Computed values

1. Pt6Ga8Si [R-3, rhombohedral]: HSE06 energy of formation -0.7 eV/atom
2. TiRu [Imma, orthorhombic]: optB86b-vdW (remark: doubtful: it includes the strain energy of another functional's geometry) energy of formation -0.5 eV/atom; vs experiment: TiRu (Pm-3m): formation enthalpy = -154 kJ/mol, or -0.7981 eV/atom (calorimetry)
3. NiIr2Cu3 [Pmmm, orthorhombic]: PBEsol energy of formation 0.1 eV/atom
4. VNi2 [I4/mmm, tetragonal]: LDA energy of formation -0.2 eV/atom
5. Be2Mg5S4Se3 [R3m]: r2SCAN energy of formation -1.4 eV/atom
6. Nb3S4Se2 [P3m1, trigonal]: rSCAN (remark: doubtful: it includes the strain energy of another functional's geometry) energy of formation -1.1 eV/atom
7. Sc2Hf2Pd9Pt3 [Fmm2, orthorhombic]: PBEsol energy of formation -1.0 eV/atom
8. Ti2V2C3N [R-3m, rhombohedral]: HSE06 energy of formation -1.0 eV/atom
9. TaCuTe2 [P21/m, monoclinic]: r2SCAN energy of formation -0.3 eV/atom
10. Sc4Rh8Zn2InGa [I4/mmm, tetragonal]: PBEsol energy of formation -0.8 eV/atom
11. CoNi3Cu4 [P-4m2, tetragonal]: r2SCAN energy of formation 0.1 eV/atom
12. ScHfPt4Si2 [Amm2, orthorhombic]: r2SCAN+rVV10 energy of formation -1.2 eV/atom